Computed values

rhombohedral VKCl6 in #148 (in the RbVCl6 lattice) was studied in AM05, where its calculated Eg^dir equals 0.979 eV.
Within TPSSh, orthorhombic Pb2HfGeO8 in #35 is found to have a calculated Eg^dir of 1.248 eV.
Within evGW0@r2SCAN, orthorhombic Li3PSe4 in #31 is found to have a calculated Eg^dir of 3.869 eV.
vacancy-ordered double perovskite Rb2TeBr6 in #225 (in the Cs2TeBr6 lattice) was studied in PBEsol+D3(BJ), where its calculated Eg^dir equals 1.933 eV.
Within PBE0, β-Ga2O3 (uniaxially strained by +1% along [010]) is found to have a calculated Eg^dir of 4.858 eV. Experimentally, unstrained Ga2O3 (β, C2/m) has a smallest direct gap of 4.9 eV (ARPES).
rhombohedral ordered In0.25Ga0.25Al0.5N in #160 (-3.6% biaxial strain parallel to (0001)) was studied in PBE0, where its calculated Eg^dir equals 2.672 eV.
Within evGW0@r2SCAN, tetragonal GaAgSe2 in #115 (uniaxially strained by +1.6% along [110]) is found to have a calculated Eg^dir of 0.841 eV. As measured, unstrained GaAgSe2 (I-42d) has a band gap of 1.8 eV (powder, optical band gap).
Within HSE, cubic YLiRb2Br6 in #225 (in the Rb2LiYCl6 lattice) is found to have a calculated Eg^dir of 5.177 eV.
Within HSE, rhombohedral ordered SnS0.2Se0.6Te0.2 in #160 (uniaxially strained by +1.5% along [0001]) is found to have a calculated Eg^dir of 0.376 eV, an elastic strain energy of 0.527 meV/atom and a uniaxial stress σ (positive in tension) of 0.366 GPa.
Within HSE12+SOC, triclinic WScLu5O12 in #1 is found to have a calculated Eg^dir of 4.885 eV.
Within PBE0, half-Heusler SnRhTa (+3% biaxial strain parallel to (001)) is found to have a calculated Eg^dir of 2.385 eV.
trigonal Al6As5Sb in #156 (in the Ga6As5Sb lattice) was studied in LAK, where its calculated Eg^dir equals 1.338 eV.